Simulation summary

Experimentally, NbNi3 (Pmmn) has a volume of 12.32 Å³/atom (diffraction). BEEF-vdW predicts that NbNi3 [Pmmn] has an average volume per atom of 12.6 A^3/atom.

In experiments on CeSi (Pnma), the volume is 24.42 Å³/atom (diffraction). HSE06 predicts that CeSi [Pnma, #62] has an average volume per atom of 24.7 A^3/atom.

When BaCrO4 (Pnma) is measured, the volume is 15.38 Å³/atom (diffraction). vdW-DF2 predicts that barite-type BaCrO4 has an average volume per atom of 16.6 A^3/atom.

As measured, HgIn2Te4 (I-4) has a volume of 33.81 Å³/atom (diffraction). r2SCAN predicts that defect stannite HgIn2Te4 has an average volume per atom of 36.0 A^3/atom.

revTPSS gives HfAu [P4/nmm, #129] an average volume per atom of 18.8 A^3/atom.

rVV10 predicts that YNiGe3 [Cmmm, #65] has an average volume per atom of 18.8 A^3/atom.

When KAsSe2 (P1) is measured, the volume is 30.79 Å³/atom (diffraction). r2SCAN+D3 predicts that KAsSe2 [Cc] has an average volume per atom of 30.2 A^3/atom.

Experiment gives YNi (Pnma) a volume of 20.34 Å³/atom (diffraction). r2SCAN0 predicts that FeB-type YNi [Pnma] has an average volume per atom of 19.9 A^3/atom.

In experiments on TiSi2 (Fddd), the volume is 14.14 Å³/atom (diffraction). LAK predicts that C54 TiSi2 [Fddd, #70] has an average volume per atom of 14.1 A^3/atom.

Experimentally, Ca3ZrSi2O9 (P21/c) has a volume of 13.05 Å³/atom (diffraction). RPBE gives baghdadite (Ca3ZrSi2O9) an average volume per atom of 13.9 A^3/atom.

Experiment gives Sb2Te2Se (R-3m) a volume of 30.32 Å³/atom (302 K, diffraction). r2SCAN+D3 gives tetradymite-type Sb2Te2Se [R-3m, #166] an average volume per atom of 31.0 A^3/atom.

As measured, MgTe (P63mc) has a volume of 33.00 Å³/atom (diffraction). AM05 gives wurtzite MgTe an average volume per atom of 33.9 A^3/atom.

When TlInTe2 (I4/mcm) is measured, the volume is 32.28 Å³/atom (diffraction). B3LYP predicts that TlSe-type TlInTe2 has an average volume per atom of 38.0 A^3/atom.

Measurements on Sm4GaSbS9 (Aea2) find a volume of 22.52 Å³/atom (293 K, diffraction). r2SCAN predicts that Sm4GaSbS9 [Aea2] has an average volume per atom of 23.0 A^3/atom.

In the lab, Cs2Hg3S4 (Ibam) shows a volume of 29.19 Å³/atom (293 K, diffraction). PBEsol predicts that Cs2Hg3S4 [Ibam, #72] has an average volume per atom of 28.7 A^3/atom.

In experiments on TaB2 (P6/mmm), the volume is 8.93 Å³/atom (diffraction). r2SCAN predicts that AlB2-type TaB2 [P6/mmm, #191] has an average volume per atom of 9.1 A^3/atom.

In the lab, PbCu2O2 (C2/c) shows a volume of 15.08 Å³/atom (diffraction). LAK predicts that PbCu2O2 [C2/c, #15] has an average volume per atom of 16.5 A^3/atom.

Measurements on NaMnF3 (Pnma) find a volume of 12.76 Å³/atom (diffraction). BLYP predicts that NaMnF3 [Pnma, #62] has an average volume per atom of 13.4 A^3/atom.

BEEF-vdW predicts that pyrochlore La2Hf2O7 [Fd-3m] has an average volume per atom of 14.6 A^3/atom.

In experiments on Al2O3 (R-3c), the volume is 8.49 Å³/atom (298 K, diffraction). r2SCAN predicts that alpha-Al2O3 has an average volume per atom of 8.5 A^3/atom.

PBEsol predicts that spinel Tm2CdS4 has an average volume per atom of 23.9 A^3/atom.

In the lab, Ag3VO4 (C2/c) shows a volume of 14.58 Å³/atom (100 K, diffraction). r2SCANh predicts that Ag3VO4 [C2/c, #15] has an average volume per atom of 14.6 A^3/atom.

Measurements on BaDy2CuO5 (Pnma) find a volume of 13.73 Å³/atom (diffraction). PBE0 predicts that green phase BaDy2CuO5 has an average volume per atom of 13.6 A^3/atom.

Experiment gives BeSiN2 (Pna21) a volume of 8.36 Å³/atom (diffraction). revPBE predicts that orthorhombic BeSiN2 [Pna21] has an average volume per atom of 8.6 A^3/atom.

Experiment gives BaSi2O5 (Pnma) a volume of 15.05 Å³/atom (diffraction). LDA predicts that orthorhombic BaSi2O5 has an average volume per atom of 14.4 A^3/atom.

Experimentally, CaMgSiO4 (Pnma) has a volume of 12.24 Å³/atom (diffraction). optB86b-vdW predicts that CaMgSiO4 olivine has an average volume per atom of 12.2 A^3/atom.

Experimentally, SrH2 (Pnma) has a volume of 14.93 Å³/atom (293 K, diffraction). r2SCANh predicts that cotunnite-type SrH2 [Pnma, #62] has an average volume per atom of 14.8 A^3/atom.

Experimentally, SeCl4 (C2/c) has a volume of 27.18 Å³/atom (diffraction). r2SCAN+D4 gives SeCl4 [C2/c, #15] an average volume per atom of 27.1 A^3/atom.

When HoIr (Pm-3m) is measured, the volume is 19.36 Å³/atom (diffraction). r2SCAN+rVV10 gives HoIr [Pm-3m, #221] an average volume per atom of 19.2 A^3/atom.

When Cu2ZnSnS4 (I-4) is measured, the volume is 20.02 Å³/atom (293 K, diffraction). B3LYP predicts that Cu2ZnSnS4 [I-4, #82] has an average volume per atom of 21.2 A^3/atom.

Experimentally, Mg3(PO4)2 (P21/c) has a volume of 12.24 Å³/atom (296 K, diffraction). rev-vdW-DF2 predicts that farringtonite Mg3(PO4)2 [P2_1/c, #14] has an average volume per atom of 12.4 A^3/atom.

Experiment gives BaGa2Ge2O8 (P21/c) a volume of 15.61 Å³/atom (diffraction). r2SCAN gives BaGa2Ge2O8 [P2_1/c, #14] an average volume per atom of 15.8 A^3/atom.